DFT (PBEsol) run on SiO2 (space group P21, #4) finished: volume per atom = 15.2 Å^3/atom; vs expt.: SiO2 (P3221): volume 12.55 Å³/atom (diffraction)